Relaxed structures from a DFT study of interstitial Li in CdS (P63mc)

They can include metastable forms and reference structures, such as a clean host or a free molecule. Learned potentials proposed many of the starting structures, and made any amorphous part.

A periodic cell (Cd24LiS24, net moment 1 μB), relaxed in DD-RSH-CAM:
49
Lattice="8.2872 0 -6.7361 -4.1436 7.1769 -6.7361 4.1436 7.1769 6.7361" pbc="T T T"
Li 4.119 7.211 -11.899
S 4.153 4.747 -7.518
S 2.037 8.356 -7.512
S 6.216 8.394 -7.519
Cd 2.1 5.966 -6.699
Cd 6.182 6.005 -6.699
Cd 4.118 9.531 -6.697
Cd -0.043 9.56 -6.7
Cd 8.302 9.579 -6.7
S 8.295 2.302 -4.235
S 4.116 2.414 -4.164
S -2.149 6.045 -4.239
S 2.065 6.013 -4.174
S 6.214 5.959 -4.175
S 8.318 9.524 -4.166
S 0.056 9.603 -4.168
S 4.196 9.587 -4.174
S 6.32 13.21 -4.233
Cd -0.023 4.832 -3.401
Cd 8.286 4.753 -3.396
Cd 4.2 11.984 -3.395
Cd 2.056 1.219 -3.319
Cd 6.145 1.247 -3.279
Cd 4.125 4.805 -3.333
Cd 6.239 8.347 -3.333
Cd 10.388 8.342 -3.312
Cd -1.973 8.434 -3.288
Cd 2.124 8.401 -3.336
Cd 8.309 11.866 -3.288
Cd 0.044 11.987 -3.323
S 8.19 4.716 -0.862
S -0.02 4.892 -0.865
S 4.227 11.912 -0.861
S 2.018 1.174 -0.768
S 4.108 4.768 -0.801
S 6.228 8.346 -0.801
S 10.397 8.33 -0.758
S 2.08 8.389 -0.805
S -0.001 11.987 -0.773
Cd -0.013 2.543 -0.082
Cd 10.233 5.882 -0.076
Cd 2.185 13.083 -0.079
Cd 2.075 6.009 0.036
Cd 6.167 5.964 0.035
Cd 4.164 9.536 0.037
Cd 8.3 9.523 0.039
S 2.085 5.952 2.576
S 6.257 6.006 2.573
S 4.132 9.598 2.576
